Task: estimate the DFT-r2SCAN result for YPd2Ge (space group Pnma).
Answer: ω$_{max}$(Γ) without LO-TO splitting 245 cm-1, minimum optical vibrational frequency 52 cm-1 and frequency ω for in-phase motion of yttrium and its periodic copies 134.3 cm-1

Q: What does r2SCAN+rVV10 give for InAgGeSe$_{4}$ (space group I-4)?
A: The ω$_{max}$(Γ) without LO-TO splitting is 277 cm-1, the ratio of strongest-line to total infrared intensity (I$_{max}$/I$_{tot}$) is 30 %, the maximum IR mode intensity is 318 km/mol per formula unit and the total IR intensity per unit volume is 5.88 km/mol per Å³.

Task: estimate the DFT-r2SCAN result for YPO4 (space group P21/c).
Answer: ω$_{max}$(Γ) without LO-TO splitting 1113 cm-1, IR intensity ratio I$_{max}$(770–1250 cm⁻¹)/I$_{total}$(full spectrum) 18 %, IR intensity of the strongest mode between 770 and 1250 cm⁻¹ 846 km/mol per formula unit and integrated infrared intensity per unit volume over the 770–1250 cm⁻¹ region 40.58 km/mol per Å³
Experiment gives YPO4 (I41/amd) a highest zone-centre phonon of 1056 cm⁻¹ (295 K, micro-Raman).

Q: What does DFT-r2SCAN give for barium strontium niobium oxide (Ba$_{3}$SrNb$_{2}$O$_{9}$) (space group P6$_{3}$/m)?
A: The ω$_{max}$(Γ) without LO-TO splitting is 807 cm-1, the frequency of the most intense Raman mode in the 700–1400 cm⁻¹ range is 807 cm-1, the Raman scattering efficiency of the strongest peak in the 700–1400 cm⁻¹ range is 107.7 10⁻⁹ per cm and steradian, the integrated intensity of the strongest Raman peak between 700 and 1400 cm⁻¹ relative to the whole spectrum is 19 % and the total Raman scattering efficiency in the 700–1400 cm⁻¹ range (excluding LO modes) is 107.7 10⁻⁹ per cm and steradian.